Computed values

[r2SCAN] ordered MnAl1.5Ga1.5 (space group C222): average DOS within approximately ±0.2 eV of the Fermi level = 0.381 states/eV per atom, spin polarisation in the vicinity of the Fermi level = 20.64 %, maximum local spin moment = 2.607 Bohr magnetons
[r2SCAN] SrPtPb (space group P-6m2): crystallographic density Dx = 9.943 g cm⁻³, average nearest-neighbor distance ⟨dNN⟩ = 2.982 Å, unit-cell edge length a = 4.761 Å, lattice constant c = 4.168 Å, minimum distance from Pb to any other atom = 2.749 Å
[LDA] fluorite-type germanium dioxide: average DOS within approximately ±0.2 eV of the Fermi level = 0.106 states/eV per atom
[TPSS] Pd4Mg3Al (space group P4/mmm), ordered, space group P4/mmm, 33% unlike pairs (remark: doubtful): energy relative to the ordered Im-3m structure = -7.476 meV per atom
[SevenNet-0 (machine-learned potential)] BaPb (space group P-1), keeping the BaGa lattice: polycrystalline shear modulus in the Voigt-Reuss-Hill approximation = 11.57 GPa, Hill Young's modulus EH = 31.95 GPa, isotropic Poisson ratio (VRH) = 0.381, isotropic aggregate VP = 2.702 km s⁻¹, speed of sound (shear waves, polycrystal) = 1.187 km s⁻¹, θD from the mean sound velocity = 122.2 K
[r2SCAN+D3(BJ)] C4H8N10O8 (space group P-1), -0.8% biaxial strain in the (010) plane: longest C bond length in the first coordination shell = 1.444 Å, εzz (z normal to the (010) plane) = 0.742 %
[optPBE-vdW] CoRhH6 (space group R-3): orientationally averaged effective hole mass (harmonic average) = 1.189 m₀
[PET-OMat-S (machine-learned potential)] LiAgAl2Sn2Se8 (space group Imm2), +1.5% strain along [001], no Poisson relaxation: E_strained − E_unstrained = 1.053 meV per atom, uniaxial stress σ (positive in tension) = 0.914 GPa
[r2SCAN] nickel orthosilicate spinel: atomic volume = 9 Å³/atom [experimental value: volume 9.30 Å³/atom (296 K, diffraction)]
[PBEsol] Bi6O8Se (space group R-3): enthalpy of formation = -1.2 eV per atom
[PET-OMAD-S (machine-learned potential)] LaInZnTeSe2 (space group Pm): enthalpy of formation = -0.9 eV per atom
[r2SCAN] Gd2Au2In (space group P4/mbm) (remark: without LO-TO splitting): ω_max(Γ) = 139 cm⁻¹
[r2SCAN] Ca3Sc3Ge2TaO14 (space group P321), keeping the Ca3Sc3Si2TaO14 lattice: average electron effective mass = 0.64 m₀
[TASK] CoTiCl6 (space group R-3), keeping the MnTiCl6 lattice: maximum local spin moment = 2.665 Bohr magnetons
[r2SCAN+D3(BJ)] C5H10N10O2 (space group P-1), at 1 GPa (remark: doubtful): orientationally averaged effective hole mass (harmonic average) = 5.155 m₀
[vdW-DF-C09] ordered Ba0.5Ca0.5HfO3 (space group Amm2): average electron effective mass = 0.65 m₀